Simulation summary

PET-OMAD-S (machine-learned potential) predicts that Cu2ZrN2 (P-3m1) has an E_f of -0.52 eV atom⁻¹. PBEsol gives orthorhombic ordered Hf₀.₂₅Ti₀.₂₅Zr₀.₅S₂ (C222) a volume per atom of 21.8 Å^3/atom. LDA gives Cs2LiLaF6 (Fm-3m) a volume per atom of 16.5 Å^3/atom. HSE06@PBE predicts that cubic B₄SbP₃ (P4̄3m) (+1% biaxial strain parallel to (110)) has a computed Eg^dir of 1.493 eV. PBE predicts that Mn2AlB2 MAB phase (Cmmm) (+0.5% uniaxial strain along [100]) has an average DOS within approximately ±0.2 eV of the Fermi level of 0.509 states/eV per atom, a spin polarisation near the Fermi level of 29.10 %, a largest single-site spin moment (m_max) of 0.405 Bohr magnetons, a strain energy Es of 0.219 meV per atom and an applied uniaxial stress (σ > 0 for tension) of 1.758 GPa. When unstrained Mn2AlB2 (Cmmm) is measured, the ordered moment is 0.71 μB (for Mn, 1.6 K, neutron powder diffraction). PBEsol predicts that orthorhombic La₃ReO₈ (Cmcm) (-0.5% uniaxial deformation along [100]) has a distance from rhenium to the furthest atom in its first coordination sphere of 1.956 angstrom and a mean transverse normal strain of 0.203 %. MACE-MPA-0 (machine-learned potential) predicts that cubic Li₆HgCl₈ (Fm3̄m) has a shear modulus (VRH average) of 17.34 GPa, an isotropic Young's modulus in the Voigt–Reuss–Hill (VRH) scheme of 44.18 GPa, a C11 of 49.18 GPa, a C12 of 24.20 GPa and a C44 of 21.61 GPa. PBE predicts that cubic yttrium phosphide (Fm3̄m) has an E_f of -1.67 eV atom⁻¹. As measured, it has a formation enthalpy of -73.7 kcal/mol (NaCl type). PBEsol predicts that orthorhombic Sc₃TaO₇ (C222₁) has a distance from scandium to the furthest atom in its first coordination sphere of 2.360 angstrom. PBEsol gives wurtzite aluminum phosphide (+2% strain along the [11̄00] axis, no transverse cell relaxation) a computed Eg^dir of 2.118 eV. In experiments on unstrained AlP (F-43m), the smallest direct gap is 3.6 eV (298 K, at zone centre). PBEsol gives monoclinic LuYTa₂O₈ (C2) a mass density of 8.773 g/cm3, an average nearest-neighbour interatomic distance of 1.958 angstrom, an a-axis length of 6.908 angstrom, a unit-cell parameter b of 10.84 angstrom, a c-axis length of 5.025 angstrom and a conventional unit cell angle β of 130.7 °. PBEsol predicts that trigonal lanthanum lutetium oxide (P3m1) has a bulk modulus B of 137 GPa.